## Ge(111) surface with 2/3 ML of F and 1/3 ML of As at a strain of +3%
GGA-PBEsol results
grafting energy: -0.108 eV per site

## tetragonal CsCu4TeSe2 (No. 129)
r²SCAN results
crystal density: 6.31 g/cm3
ΔE vs. competing phases: 25 meV/atom
atomization energy per atom: 3.36 eV/atom
DOS at the Fermi level: 0.34 per eV per atom

## W2CO2 (P-6m2)
r²SCAN results
crystal density: 11.77 g/cm3
ΔE vs. competing phases: 37 meV/atom
atomization energy per atom: 7.14 eV/atom
DOS at the Fermi level: 0.06 per eV per atom

## triclinic SrVO3(OH) (No. 1)
r²SCAN results
total magnetic moment per atom: 0.00 μ_B/atom

## hexagonal lanthanum fluoroselenide (No. 194)
HSE results
computed bandgap energy: 2.63 eV
measured: band gap 2.81 eV (powder, diffuse reflectance)

## cubic lithium aluminum nitride (No. 206), point defect H_i
r²SCAN, against HSE06's band edges results
deepest defect level measured from the nearest band edge: 1.30 eV
donor level below the CBM: 1.30 eV
acceptor ionization energy: 2.85 eV

## GaAlS3 (R-3m), (0001) surface
r²SCAN+rVV10 results
semi-local DFT ionization potential (IP): 7.50 eV
CBM depth below vacuum (semi-local functional): 5.43 eV

## La3MgO5Cl (P4/nmm)
r²SCAN results
crystal density: 5.72 g/cm3
atomization energy per atom: 6.29 eV/atom